Calculated properties

| Formula | Symmetry | System | Functional | Remark | Result | lab value |
|---|---|---|---|---|---|---|
| (11-20) InAlPSb surface | R3m | 8.5 Å film | PBE | - | surface energy 0.3 J/m² | - |
| BiInSe3 | R3m | sheet, 3 layers | GLLB-SC | - | hole mass (harmonic mean over directions) 0.642 m_e | - |
| D019 ZrNi3 | P63/mmc | neutral Zr vacancy, 24-atom cell, Ni-rich | MACE-MPA-0 (machine-learned potential) | - | defect formation energy 2.6 eV | - |
| C1b MnPtSb | - | - | PBE | - | volume 20 Å³ per atom | volume = 19.86 Å³/atom (diffraction) |
| Mo3S4Se2 | Cm | isolated sheet, 2 layers | PBE+D3(BJ) | doubtful | electron affinity 4.8 eV | - |
| ScAlO3 | R3c | - | PW91 | - | hole mass (harmonic mean over directions) 1.099 m_e | - |
| NbPt2Al3 | Pmc2_1 | - | MACE-MPA-0 (machine-learned potential) | doubtful: it relaxed to a cell whose proportions differ from the given one's by over 8% | bulk modulus 156 GPa | - |
| (1 0 0) PdNiGe2 surface | Pmn2_1 | 5.4 Å film | PBE | - | calculated band gap 0.0 eV | - |
| HfSnTe4 | - | isolated sheet | LDA | - | work function 5.3 eV | - |
| (11-20) wurtzite CdS surface | P6_3mc | 8.4 Å film | PBE+D4 | - | electron affinity 4.3 eV | CdS (P63mc): electron affinity = 4.8 eV (single crystal, photoemission) |
| VMoCo2Si2 | P-4m2 | - | AM05 | doubtful: it includes the strain energy of another functional's geometry | energy of mixing from VCoSi and MoCoSi in the F-43m structure -7.693 meV/atom | - |
| rocksalt ZrC | Fm-3m | - | PBE | - | volume 13 Å³ per atom | volume = 12.98 Å³/atom (298 K, diffraction) |
| PbSi5C6 | P3m1 | Si-site B (B(Si)) (site 3 of 5), 1 in 15 | PBE | doubtful | net spin moment of the cell 0.193 μB; largest spin moment on one atom 0.026 μB | - |
| Li2Ga2Te3Se | Fmm2 | - | PBEsol | - | mean electron mass 0.19 electron masses | - |
| ZnTe | - | (10-10)-cut slab, about 7 Å thick, with S for the outermost Te | PBEsol | - | electron affinity 4.1 eV | - |
| (1 0 0) W2MoSi6 surface | C2/m | 11.8 Å film | LDA | - | density of states within about 0.2 eV of the Fermi level 0.330 states/eV per atom | - |
| L10 IrMn | P4/mmm | Mn-site Co (Co(Mn)), 1 in 16 | PBEsol | - | density of states within about 0.4 eV of the Fermi level 1.089 states/eV per atom; spin polarisation near the Fermi level 4.10 %; net spin moment of the cell 0.227 μB; largest spin moment on one atom 2.381 μB | - |
| In5P2As3 | Cm | neutral vacant As site (Va(As)) (site 1 of 3), 30-atom cell | PBEsol | - | mean outward shift of the defect site's first shell of neighbours -0.326 Å; largest shift of a host atom 0.424 Å | - |
| CoCu | P2/m | - | MEAM (force field) | - | shear modulus (Hill average) 70.31 GPa; Young's modulus (Hill average) 186.4 GPa; Poisson's ratio (Hill average) 0.326; longitudinal speed of sound in a polycrystal 5.578 km/s; transverse speed of sound in a polycrystal 2.836 km/s; elastic Debye temperature 417.6 K | - |
| Zn2SeTe | R3m | - | LDA | - | calculated widest gap near the Fermi level 0.422 eV; calculated gap between filled and empty levels 0.422 eV | ZnSe0.5Te0.5 (alloy, F-43m): band gap = 2.3 eV |
| H2FeO2 | P-3m1 | - | HSE06 | - | net moment 0.8 μB per atom | - |
| BiSbSTe2 | - | isolated sheet | PBEsol | - | electron affinity 4.4 eV | - |
| (11-20) Ga2AlN3 surface | P3m1 | 4.7 Å film | LDA | - | electron affinity 4.3 eV | - |
| Li2MnF6 | P4_2/mnm | - | PBEsol | - | lattice constant a 4.570 Å; lattice constant c 8.780 Å | - |
| (10-10) V2WC3 surface | P-62c | 4.3 Å film | PBEsol | - | calculated band gap 0.0 eV | - |
| Ge | P-3m1 | under +1.5% of biaxial strain in the (0001) plane | HSE06 | doubtful: the step to a band edge, which was taken from another method's bands, may not hold here | calculated gap between filled and empty levels 0.000 eV | - |
| (11-20) Al5PAs3Sb surface | R3m | 6.1 Å film | PBE | - | surface energy 0.7 J/m² | - |
| Fe3Co5Pt2 | P4/mmm | - | r2SCAN | doubtful: it includes the strain energy of another functional's geometry | energy of formation -0.2 eV per atom | - |
| Ni6AlSi | P4/mmm | - | PBE | - | calculated band gap 0.0 eV | - |
| sinoite (Si2N2O) | - | - | LAK | - | calculated widest gap near the Fermi level 5.466 eV; calculated gap between filled and empty levels 5.466 eV | - |
| BiSb | P2/c | - | PBEsol | - | volume 32 Å³ per atom | - |
| Sr6GaN5 | P6_3/mcm | Sr-site Y (Y(Sr)), 1 in 12 | optB88-vdW | doubtful | calculated widest gap near the Fermi level 0.467 eV | - |